Calculated properties

At the rev-vdW-DF2 level, MgSnS₂ (space group No. 99) shows a conduction-band effective mass of 0.35 m₀.
According to DFT-PBE, AlIn₂NP₂ (space group No. 156) (remark: doubtful: it includes the strain energy of another functional's geometry) has a heat of formation of -0.14 eV atom⁻¹.
At the DFT-PBE level, ordered Si₀.₅Ge₀.₅O₂ (space group No. 14) shows a volume of 8.9 Å³ per atom.
As measured, unstrained LaAlO3 (R-3c) has a refractive index of 2 (at 1240 nm, spectroscopic ellipsometry). As measured, unstrained LaAlO3 (perovskite, R-3c) has an electronic permittivity of 4.51 (single crystal, FTIR reflectivity with factorized TO-LO fit). According to DFT (LDA), rhombohedral lanthanum aluminate (+0.8% uniaxial deformation along [11̄00]) has a lowest optical phonon frequency at Γ (imaginary shown as negative) of 33.35 cm^-1, an orientationally averaged electronic relative permittivity εr,∞ of 4.738 and a direction-averaged n(0) of 2.177.
According to PBE+D3(BJ), Al4S3Se3 (space group P2/m) (+1.5% uniaxial strain along [100], other dimensions held) has a mean nearest-neighbor separation of 2.408 Å, a minimum first-shell coordination distance d_min of Se of 2.439 Å and a maximum first-shell bond length around selenium of 2.725 Å.
When TiNi (P21/m) is measured, the volume is 13.69 Å³/atom (diffraction). At the DFT-r2SCAN level, B2 nitinol (space group No. 221) shows a volume of 13.3 Å³ per atom.
According to DFT-PBE, Ga₂BaAs₂ (space group No. 14) (P = 3 GPa) has a computed direct band gap of 1.316 eV.
At the PET-OMat-S (machine-learned potential) level, CoSrBaO₃ (space group No. 44) (P = 3 GPa) shows a volume of 15.5 Å³ per atom.
According to DFT (LDA), a 2D sheet of ordered In₀.₇₅Ga₀.₂₅Se₀.₇₅S₀.₂₅ (ε_biax = -2.4% in plane) has a conduction-band effective mass of 0.19 m₀.
At the DFT-PBEsol level, Al₂RhRu (space group No. 123) shows a density of states N(E) averaged over approximately EF ± 0.2 eV of 0.409 states/eV per atom and a ⟨vF⟩ of 5.679 10⁵ m/s.
At the DFT (LDA) level, ilmenite-type manganese metastannate (-0.75% uniaxial deformation along [11̄00]) (remark: doubtful: so small a gap may close between the k-points) shows a computed band gap of 0.02 eV.
According to DFT-PBE, In₇Fe₂Y₃ (space group No. 166) has a heat of formation of -0.13 eV atom⁻¹.
According to PET-OMAD-S (machine-learned potential), SnBiSbS4 (space group I-4m2) has a volume of 24.5 Å³ per atom.
According to DFT-PBE, rhodochrosite (manganese carbonate) (space group No. 167) (under +3% shear between [0001] and [112̄0]) (remark: not the ground state) has a total magnetic moment per atom of 1.00 μ_B/atom.
At the SevenNet-0 (machine-learned potential) level, zirconia (ZrO₂) (space group No. 29) shows a relative total energy (P21/c phase taken as zero) of 23.12 meV atom⁻¹.
According to DFT-r2SCAN, Co₂NiPt (space group No. 99) has a density of states N(E) averaged over approximately EF ± 0.2 eV of 0.809 states/eV per atom, a ⟨vF⟩ of 3.206 10⁵ m/s, a spin polarisation near the Fermi level of -69.08 % and a largest single-site spin moment (m_max) of 2.050 Bohr magnetons.
According to DFT-PBEsol, NaSbSeTe (space group No. 160) has a computed band gap of 0.78 eV.
At the DFT-PBEsol level, CrTiNb₂N₄ (space group No. 10) shows a total magnetic moment per atom of 0.00 μ_B/atom.
At the DFT-PBEsol level, calcite-type chromium borate shows a heat of formation of -2.23 eV atom⁻¹.
At the rev-vdW-DF2 level, Zn3SeTe2 (space group I-4m2) (+1.2% uniaxial strain along [001]) shows a reciprocal of the direction-averaged inverse hole effective mass of 0.177 m₀.
At the DFT-PBE level, B2 AlIr (remark: doubtful) shows a density of states N(E) averaged over approximately EF ± 0.2 eV of 0.255 states/eV per atom.
At the DFT-r2SCAN level, BeTeO₄ (space group No. 82) (under +1.8% shear between [100] and [001]) shows an ε(0) of 5.2.
According to PET-MAD-S 1.6 (machine-learned potential), Sn₂Cu₃Ag₃ (space group No. 6) (+2% uniaxial deformation along [001]) has a volume of 16.6 Å³ per atom.
At the DFT-PBE level, NaTl-type CdLi (space group No. 227) shows a volume of 18.9 Å³ per atom.